When CoFeMnGe (space group P4_2/mmc) is calculated with revTPSS, the net magnetization is 1.00 Bohr magnetons per atom. Measurements on CoFeMnGe (quaternary Heusler, Y type, F-43m) find a saturation moment per atom of 0.95 μB (quoted from earlier experiment).

When ordered ScSe0.5S0.5 (space group R-3m) is calculated with r2SCAN meta-GGA, the net magnetization is 0.00 Bohr magnetons per atom.

We ran r2SCAN with independent particles and HSE06's gap, where absorption reaches 1 per μm on CaGeO3 (space group I41/a) (remark: by direct transitions alone, 0.31 eV above the indirect gap) and found that its photon energy at α = 1 × 10⁴ cm⁻¹ is 4.94 eV.

We ran r2SCAN meta-GGA on TiHfZn2N4 (space group Pc) and found that its shear elastic modulus is 55 GPa and its elastic modulus (E) is 149 GPa.

When TiMg2O3 (space group P-1) is calculated with r2SCAN meta-GGA, the E_form is -2.86 eV per atom.

We ran HSE06 hybrid DFT on Ta3LaO9 (space group Pnma) and found that its cell volume per atom is 12.2 Å³/atom. In experiments on it, the volume is 12.11 Å³/atom (diffraction).

When Ca2CoH6 (space group Fm-3m) is calculated with r2SCAN, from the optical spectrum, the plasma frequency ωp of the free electrons is 1.80 eV.

When HfLu4O8 (space group Cmc2_1) is calculated with r2SCAN meta-GGA, the cell volume per atom is 15.2 Å³/atom.

When GaInPtCa2As3 (space group P-6m2) is calculated with r2SCAN+rVV10, the shear elastic modulus is 33 GPa and the elastic modulus (E) is 85 GPa.

We ran anisotropic Eliashberg theory in PBEsol on Ti4SiN3 (space group P6_3/mmc) and found that its critical temperature within the anisotropic Migdal–Eliashberg formalism is 4.0 K.

When K5Fe8S10 (space group I4/m) (double counting: fixed, bands: r2scan, kelvin: 600) is calculated with r2SCAN+DMFT at 600 K with a fixed double counting, the sensitivity of the electrical resistivity to a factor-of-ten decrease in the assumed scattering rate is 0.00 %, the paramagnetic-state power factor at 600 K from dynamical mean-field theory is 0.3 μW/(cm K²) and the electronic contribution to the thermal conductivity of the paramagnetic phase at 600 K (DMFT) is 1.9 W/m·K.

When Ga2Pt2Ca3 (space group Pbcm) is calculated with r2SCAN meta-GGA, the net magnetization is 0.00 Bohr magnetons per atom.

When sulvanite NbCu3Te4 is calculated with r2SCANh, the calculated lowest direct bandgap is 2.09 eV, the calculated band gap with SOC is 1.54 eV, the ρ is 6.19 g/cm3 and the energy relative to competing phases is -105 meV per atom.

We ran r2SCAN+rVV10 on Sn2InAuZn2Te8 (space group P222) and found that its largest eigenvalue of κ_lat (r2SCAN, phonon BTE, T = 300 K) is 1.18 W/m·K.

We ran r2SCAN+rVV10 on CeNI (space group P4/nmm) and found that its shear elastic modulus is 27 GPa and its elastic modulus (E) is 66 GPa.

We ran r2SCAN+U+rVV10 on trirutile VTa2O6 and found that its net magnetization is 0.00 Bohr magnetons per atom.